{"formula": "Li3NbS4", "sg": "#215", "xc": "PBE", "V/N [Å3/atom]": 28.4}
{"formula": "cubic germanium monotelluride", "xc": "PBEsol", "Voigt–Reuss–Hill shear modulus [GPa]": 46.44, "E_VRH [GPa]": 109.2, "elastic tensor component C11 [GPa]": 174.7, "elastic tensor component C12 [GPa]": -3.02, "elastic tensor component C44 [GPa]": 29.14, "expt.": "GeTe (R3m): shear modulus 23.4 GPa (ultrasonic pulse-echo time of flight), Young's modulus 50.9 GPa (resonant ultrasound spectroscopy at room temperature)"}
{"formula": "ordered Hf0.5Zr0.5O2", "sg": "#65", "case": "under biaxial strain of +0.5% in the (001) plane", "xc": "PBE", "static dielectric constant": 34.9, "expt.": "Hf0.5Zr0.5O2 (alloy, Pca21): static permittivity 33.66 (at 100 kHz, 12 nm ALD ferroelectric film between TiN electrodes, annealed at 500 °C, from butterfly-shaped voltage sweep, capacitance-voltage)"}
{"formula": "Si3C", "sg": "#115", "xc": "Tersoff (force field)", "V/N [Å3/atom]": 14.3}